Calculated properties

Pa3Al (112) surface [I4/mmm] by r2SCAN+rVV10 → surface energy per unit area 1.78 J/m²
tetragonal Mo2B (211) surface [I4/mcm] by r2SCAN+rVV10 → surface energy per unit area 3.43 J/m²
Sc2Au [Pnma] by r²SCAN → formation energy -0.71 eV/atom
ScAuGe [P6_3mc] by r²SCAN → formation energy -0.79 eV/atom
La2AsSe (110) surface [P4/mmm] by r2SCAN+rVV10 → surface energy per unit area 0.77 J/m²
L21 Cu2ZrAl by r2SCAN+rVV10 → elastic shear modulus 57 GPa, Young's modulus E 152 GPa
orthorhombic OsB2 [Pmmn] by r2SCAN+rVV10 → mean atomic volume 9.1 Å³/atom; vs measured: volume = 9.18 Å³/atom (diffraction)
Ce2SbTe (110) surface [P4/mmm] by r2SCAN+rVV10 → E_vac − EF 3.18 eV
Ba2AuO2Br [R-3m] by r2SCAN+rVV10 → magnetic moment 0.00 μB/atom
Ga15SbN16 [P3m1] by r2SCANh → formation energy -0.51 eV/atom
ThCr2Si2-type SrCo2Si2 [I4/mmm] by PBEsol → mean atomic volume 15.9 Å³/atom
CuMg26O27 [I4/mmm] by HSE06 → density 3.74 g/cm^3
rock-salt MgO (100) surface by r²SCAN → ionization potential (IP) 5.44 eV; vs measured: ionisation energy = 6.7 eV (rock-salt, (100) face)
AlB2-type TiB2 (10-11) surface [P6/mmm] by r2SCAN+rVV10 → surface energy per unit area 3.54 J/m²
full-Heusler ScAu2Al (110) surface by r²SCAN → E_vac − EF 3.99 eV
Sr2CuO2Cl [R-3m] by r2SCAN+rVV10 → computed energy band gap 2.86 eV
Mg26FeO27 [Fm-3m], (001) surface by r²SCAN → surface energy per unit area 1.10 J/m²
Zn16SeS15 [I-43m], (110) surface, another cut by r²SCAN → surface energy per unit area 0.55 J/m²
LiPtIn2 [Fm-3m] by r²SCAN → density 10.24 g/cm^3, energy relative to the most stable decomposition products 21 meV per atom, cohesive energy of the solid 3.61 eV/atom, DOS(EF) 0.23 per eV per atom
CaIr2Ge2 [I4/mmm] by r2SCAN+rVV10 → density 10.68 g/cm^3, energy relative to the most stable decomposition products -104 meV per atom, cohesive energy of the solid 5.83 eV/atom, DOS(EF) 0.25 per eV per atom
wurtzite GaN, iron atom occupying a gallium lattice site (FeGa) by the study of a defect (r2SCAN, against HSE06's band edges) → defect formation energy for a midgap Fermi level, minimized over the allowed atomic chemical potentials 1.39 eV
AlSi31 (111) surface [I-43m] by r²SCAN → surface energy per unit area 1.58 J/m²
BaGaGeH [P3m1] by r2SCAN+rVV10 → mean atomic volume 20.9 Å³/atom
Ga15BN16 [P3m1] by r2SCANh → magnetic moment 0.00 μB/atom